Ta2GaC MAX phase was studied in r²SCAN, where its net moment equals 0.00 μB/atom.
Cs2Hg3I8 in #8 was studied in r2SCAN+rVV10, where its volume equals 44.6 Å³/atom. As measured, it has a volume of 45.23 Å³/atom (294 K, diffraction).
Hf2N2Se in #164 was studied in r²SCAN, where its energy of formation equals -1.90 eV/atom.
Within r²SCAN, Ti2NbSn in Fm-3m is found to have a width of the hyperbolic range of photon energy of 0.00 eV, a chroma C* of 2, a lightness L* of 79, a redness a* of 1, a yellowness b* of 2 and a least plasma energy over polarisations of 3.69 eV.
Within r²SCAN, CaNiRuB2 in I-4m2 is found to have a computed band gap of 0.00 eV.
Within Boltzmann equation in r2SCAN+U, kagome-staircase Ni3V2O8 (remark: without scattering by spins) is found to have a ratio of the best direction's lattice thermal conductivity to the worst's at 300 K by the Boltzmann equation in r2SCAN+U of 1.32, a lattice thermal conductivity in its worst direction at 300 K by the Boltzmann equation in r2SCAN+U of 10.59 W/(m K) and a mean lattice thermal conductivity in r2SCAN+U at 300 K of 12.49 W/(m K).
Within r²SCAN, NdNiRu in #74 is found to have an energy of formation of -0.24 eV/atom.
Within rev-vdW-DF2, SrBi2Se4 in #166 is found to have a volume of 29.5 Å³/atom.
Within r²SCAN, the (001) surface of LiNd6O4(BO3)3F2 in C2/c (remark: 4f levels left out) is found to have an ionization energy of 6.00 eV.
Within phonons at Γ and the response to a field (r2SCAN+rVV10), MoTeS in #164 is found to have a static permittivity, as AMSET was given it of 15.1 and a polar phonon's effective energy of 25 meV.
Within Boltzmann equation in r2SCAN, TiSn7O16 in Immm is found to have a ratio of the best direction's lattice thermal conductivity to the worst's at 300 K by the Boltzmann equation in r2SCAN of 1.14, a lattice thermal conductivity in its worst direction at 300 K by the Boltzmann equation in r2SCAN of 21.74 W/(m K), a mean width of the phonons, as a share of their frequency, at 300 K by the Boltzmann equation in r2SCAN of 1.01 % and a mean lattice thermal conductivity in r2SCAN at 300 K of 23.47 W/(m K).
Within phonons alone in r2SCAN, at 300 K, YPd4As2 in #136 is found to have a mean free path of electrons at 300 K in r2SCAN, with any correction for spin-orbit coupling of 3.6 nm and a phonon-limited resistivity at 300 K of 51.01 μΩ cm.
Within r²SCAN, La5Pd2Ga3 in Cmcm is found to have a density of 7.03 g/cm³, an energy above competing phases of 64 meV/atom, a cohesive energy of 4.33 eV/atom and a states at Fermi level of 0.70 per eV per atom.
Within r²SCAN, the (11-20) surface of Li2Ta4O11 in R-3c is found to have a surface energy of 1.11 J/m2.
CaTi2N3 in #164 was studied in phonons alone in r2SCAN, at 300 K, where its mean free path of electrons at 300 K in r2SCAN equals 2.4 nm.
The (101) surface of Ag4Te5S in Pmmn was studied in r²SCAN, where its work function equals 5.22 eV.